First-principles data

MgZn2Se3 (No. 44), uniaxial strain ∥ [001]: +4.5% by WC => volume 24.5 Å³/atom
Cd4HgTe5 (I-4), +2% biaxial strain in the (001) plane by GGA-PBEsol => lattice constant a 10.47 Å, lattice constant c 6.313 Å, density 6.180 g/cm³, mean distance to the nearest neighbour 2.822 Å, shortest distance from Cd to its first shell of neighbours 2.821 Å, longest distance from Cd to its first shell of neighbours 2.823 Å
Ti3HfCP3 (R3m), -4.5% uniaxial strain along [0001] by revPBE => density of states within about 0.2 eV of the Fermi level 0.525 states/eV per atom, energy relative to the unstrained cell 16.25 meV/atom, uniaxial stress, positive in tension -7.419 GPa
Al2O3 (No. 160), ε_biax = -3% in the (0001) plane by rigid-ion Morse (force field) => lowest optical phonon at the zone centre (negative if imaginary) 135.0 cm⁻¹
Sr2BiNbO6 (No. 123) by MACE-MPA-0 (machine-learned potential) => lowest optical phonon at the zone centre (negative if imaginary) -175.0 cm⁻¹
Bi2Pd (I4/mmm) by vdW-DF-C09 => volume 24.6 Å³/atom [measured: volume 24.46 Å³/atom (diffraction)]
YSi2NbO8 (No. 82), ε_biax = -3.6% in the (001) plane by GGA-PBE => strain normal to the (001) plane 3.986 %
VMgAs (No. 42) by GGA-PBE (remark: doubtful: it includes the strain energy of another functional's geometry) => formation energy -0.12 eV/atom
PbHgSeTe (R3m) by GGA-PBEsol => density of states within about 0.2 eV of the Fermi level 0.287 states/eV per atom, mean Fermi velocity 6.182 10⁵ m/s
NbC (P-6m2) by LDA => density of states within about 0.2 eV of the Fermi level 0.784 states/eV per atom, mean Fermi velocity 3.813 10⁵ m/s
AlBNP (No. 156) by rev-vdW-DF2 => lattice constant a 3.058 Å, lattice constant c 12.10 Å, density 2.806 g/cm³, mean distance to the nearest neighbour 1.914 Å
CuIn2GeO6 (No. 187) by GGA-PBE => largest spin moment on one atom 0.634 μB
LiPdIn2 (No. 225) by WC => lowest optical phonon at the zone centre (negative if imaginary) 117.0 cm⁻¹
GeSi5N8 (No. 6), ε_biax = +0.75% in the (001) plane by GGA-PBE => lattice constant a 7.773 Å, lattice constant b 2.977 Å, lattice constant c 7.724 Å, density 3.490 g/cm³, mean distance to the nearest neighbour 1.753 Å, shortest distance from Si to its first shell of neighbours 1.725 Å
Ti2AlCu (No. 123), lattice fixed to that of Ti2CoCu by GGA-PBEsol => mean distance to the nearest neighbour 2.562 Å, mean distance from the Al site to its 8 nearest neighbours 2.641 Å
ZrWC2 (No. 187), ε_biax = -2% in the (0001) plane by GGA-PBEsol => volume 11.1 Å³/atom
NbW2Mo2 (No. 69), uniaxial strain ∥ [100]: -1% by PET-MAD-S 1.6 (machine-learned potential) => energy relative to the unstrained cell 1.266 meV/atom, uniaxial stress, positive in tension -2.501 GPa
MnFeCo2 (No. 35) by MEAM (force field) => bulk modulus 186 GPa
B3As2Sb (No. 44) by revPBE+D3(BJ) => transverse speed of sound in a polycrystal 4.533 km/s, elastic Debye temperature 605.5 K
GaAs, ε_biax = -1.2% in the (110) plane by LDA => volume 22.0 Å³/atom [measured: unstrained GaAs (F-43m): volume 22.59 Å³/atom (diffraction)]
rock-salt LaN (Fm-3m), +2.4% uniaxial strain along [001] by GGA-PBEsol => density 6.947 g/cm³, mean distance to the nearest neighbour 2.608 Å, shortest distance from N to its first shell of neighbours 2.608 Å, longest distance from N to its first shell of neighbours 2.687 Å, mean transverse strain -0.612 % [measured: unstrained LaN (cubic, Fm-3m): density 6.9 g/cm³ (theoretical)]
delta-HfN, under an applied pressure of 3 GPa by MACE-MPA-0 (machine-learned potential) => volume 11.5 Å³/atom [measured: HfN (Fm-3m) at ambient pressure: volume 11.53 Å³/atom (diffraction)]
rock-salt ScAs (Fm-3m) by GGA-PBE => density of states within about 0.2 eV of the Fermi level 0.136 states/eV per atom, Drude plasma energy (mean over directions) 3.106 eV, resistivity times mean free path, ρλ (mean over directions) 37.84 10⁻¹⁶ Ω m²
Al4SbAs3 (No. 215) by TPSS => lowest optical phonon at the zone centre (negative if imaginary) 83.20 cm⁻¹
Ti4CP2 (P-62m) by GGA-PBEsol => volume 13.4 Å³/atom
Pb2ZrTiO6 (No. 99), uniaxial strain ∥ [110]: -3% by SCAN (remark: doubtful: it relaxed to a cell whose proportions differ from the given one's by over 8%) => hole mass (harmonic mean over directions) 0.525 m_e, energy relative to the unstrained cell 6.386 meV/atom, uniaxial stress, positive in tension -5.020 GPa
CoNiGe2 (No. 26), ε_biax = +2% in the (100) plane by GGA-PBE => volume 13.6 Å³/atom
ZrW2Mo (No. 10), under an applied pressure of 10 GPa by GGA-PBE => volume 16.4 Å³/atom
HfVN2 (P-6m2) by PET-OMAD-S (machine-learned potential) => formation energy -1.49 eV/atom
BeHg2Cd2Te5 (No. 160) by PET-OMAD-S (machine-learned potential) => shear modulus (Hill average) 13.85 GPa, Young's modulus (Hill average) 37.49 GPa, elastic constant C11 60.31 GPa, elastic constant C12 31.55 GPa, elastic constant C13 31.18 GPa, elastic constant C33 79.31 GPa
CaLa2ZrO6 (No. 14) by GGA-PBE (remark: doubtful) => hole mass (harmonic mean over directions) 2.181 m_e
Dy2MnNi2Si5 (No. 72) by GGA-PBE => lattice constant a 9.649 Å, lattice constant b 11.25 Å, lattice constant c 5.555 Å